According to DFT (LDA), GaBAs₂ (P4̄m2, #115) (3 GPa) has a calculated band-gap energy of 0.41 eV.
At the r²SCAN+SOC level, rhombohedral LaAlO3 (R-3c) (+0.75% shear strain between [1-100] and [11-20]) (remark: doubtful: the cell may not be fully relaxed) shows a calculated band-gap energy of 4.26 eV. When unstrained LaAlO3 (R-3c) is measured, the band gap is 5.6 eV (single crystal, optical measurement).
According to DFT-r2SCAN, AgCuMgSnTe₄ (I4̄, #82) has a calculated band-gap energy of 0.35 eV.
At the r²SCAN+SOC level, HfSSe (C2/m, #12) (fixed PtSSe cell) shows a calculated band-gap energy of 0.00 eV.
At the DFT-r2SCAN level, CoCN₂ (P6₃/mmc, #194) (remark: doubtful: the cells may be in different spin or electronic states, so their differences needn't come from the stated change) shows a calculated band-gap energy of 0.00 eV.
According to DFT-HSE06, BaMgZnGa2 (I-4m2) (+2% uniaxial strain along [110]) has a calculated band-gap energy of 0.00 eV.
According to PBEsol+U, CuSbS (Pnma) (on the lattice of CuSbSe) (remark: doubtful: the gap is so narrow that the bands may be crossed or inverted) has a calculated band-gap energy of 0.13 eV.
At the r²SCAN+D4 level, Rb₃LuCl₆ (R3̄, #148) shows a calculated band-gap energy of 5.82 eV.
According to DFT-HSE06, VCu (Cmmm, #65) has a calculated band-gap energy of 0.00 eV.
At the r²SCAN+D3(BJ)-ATM level, Y₃Sc₂InN₆ (C2/m, #12) shows a calculated band-gap energy of 1.07 eV.
At the DFT-HSE06 level, NbCo3Al2 (P4/mmm) (at 10 GPa) shows a calculated band-gap energy of 0.00 eV.
According to DFT-PBEsol, Ge3PO4F3 (P1) has a calculated band-gap energy of 4.21 eV.